* Pt<sub>3</sub>CoCu<sub>6</sub>Al<sub>2</sub> in Cm: HSE06 hybrid DFT calculated band gap 0.0 eV
* C<sub>2</sub>H<sub>2</sub>N<sub>4</sub>O<sub>12</sub> in P2<sub>1</sub>/c, +2.4% biaxial strain in the (010) plane, other dimensions held: HSE06+D3(BJ) calculated band gap 6.0 eV
* K<sub>2</sub>FeSe<sub>2</sub> in Ibam: HSE06 hybrid DFT calculated band gap 1.6 eV
* IrAlO<sub>4</sub> in Pmmm, Pmmm order with 0% unlike pairs: HSE06 hybrid DFT calculated band gap 0.0 eV
* CS<sub>2</sub> in Pbcn: HSE06+D3(BJ) calculated band gap 3.7 eV
* MoP<sub>2</sub> in Cmc2<sub>1</sub>, at 12 GPa: rev-vdW-DF2 calculated band gap 0.0 eV [experiment: MoP2 (orthorhombic Cmc21) at ambient pressure: band gap = 0 eV (metallic, no gap)]
* Sr<sub>2</sub>SnO<sub>4</sub> in P2<sub>1</sub>/c: r2SCAN+rVV10 calculated band gap 3.0 eV [experiment: Sr2SnO4 (Cmce): optical gap = 4.6 eV (roughly, at an unstated temperature, by optical absorption)]
* Ir2Co5 in R-3m, +2.25% biaxial strain in the (0001) plane, other dimensions held: PBEsol+DMFT calculated band gap 0.0 eV
* ReSeTe, 2D form: DFT-LDA calculated band gap 0.0 eV
* FeNi<sub>4</sub>Zn<sub>3</sub> in P4/mmm: r2SCAN-L calculated band gap 0.0 eV
* Ti2Ag in I4/mmm, +1.5% uniaxial strain along [100]: HSE06 hybrid DFT calculated band gap 0.0 eV
* gamma-MoC, +5.4% shear strain between [0001] and [11-20]: HSE06 hybrid DFT calculated band gap 0.0 eV [experiment: unstrained MoC (phase not stated): band gap = 0 eV (a metal, no gap)]
* Y<sub>4</sub>Co<sub>2</sub>Sn<sub>5</sub> in C2/m, +0.5% biaxial strain in the (010) plane: HSE06 hybrid DFT calculated band gap 0.0 eV
* CsRbPtH<sub>4</sub> in I-4m2: HSE06 hybrid DFT calculated band gap 3.5 eV
* NiSb<sub>4</sub>Te<sub>7</sub> in P-3m1, at 6 GPa: PBEsol+DMFT calculated band gap 0.0 eV
* TiIrCoCu in F-43m, on the lattice of TiIrCoAl: PBEsol+DMFT calculated band gap 0.0 eV